Computed values

## HfMnSi in No. 62
r2SCAN meta-GGA results
formation energy: -0.73 eV/atom

## AlF3KO3Ta in No. 24
HSE06 hybrid DFT results
calculated band gap: 6.14 eV

## (1 0 0)-oriented Ru2SbTaTeZr surface in No. 115
r2SCAN meta-GGA results
remark: may be polar
surface energy: 1.76 J/m2

## B24Nb10TiV in No. 187
r2SCAN meta-GGA results
density: 6.55 g/cm³
energy above competing phases: 8 meV/atom
cohesive energy: 6.96 eV/atom
states at Fermi level: 0.34 per eV per atom

## KNbO3 in P2/c
r2SCAN meta-GGA results
density: 3.71 g/cm³
energy above competing phases: 41 meV/atom
cohesive energy: 5.90 eV/atom
expt.: KNbO3 (rhombic, Amm2): density 4.64 g/cm³

## Ca3CdZnAs2S2 in R-3m
r²SCAN+rVV10 results
magnetic moment: 0.00 μB/atom

## gallium vanadate (GaVO4) in No. 220
r2SCAN meta-GGA results
density: 2.71 g/cm³
energy above competing phases: 37 meV/atom
cohesive energy: 5.44 eV/atom

## As2O6Sr in No. 162
HSE06 hybrid DFT results
calculated least direct gap: 5.87 eV

## AlInP2 in No. 115
a search for surface states (r²SCAN) results
remark: may differ on a face or cut of like energy
calculated part of the gap that surface states fill: 0.67 eV
calculated reach of filled surface states into the gap: 0.04 eV
calculated reach of empty surface states into the gap: 0.63 eV

## As4Fe5Li in No. 12
r2SCAN meta-GGA results
magnetic moment: 1.19 μB/atom

## AuGa19Sn5O40 in Cm
r²SCANh results
calculated band gap: 2.25 eV

## Cu2NaS6ScSrTi in No. 4
r²SCAN+rVV10 results
formation energy: -1.56 eV/atom

## Ag2Ba3O5 in No. 63
HSE06 hybrid DFT results
calculated least direct gap: 1.26 eV

## molybdenum(VI) oxide (MoO3) in No. 148
r²SCAN+U results
volume: 13.5 Å³/atom
expt.: MoO3 (Pnma): volume 12.69 Å³/atom (diffraction)

## Ag2Ge13O24 in No. 14
r2SCAN meta-GGA results
formation energy: -1.64 eV/atom

## Gd3H8Lu4O8Sc in No. 115
HSE06 hybrid DFT results
calculated least direct gap: 4.42 eV
calculated band gap with spin-orbit coupling: 4.20 eV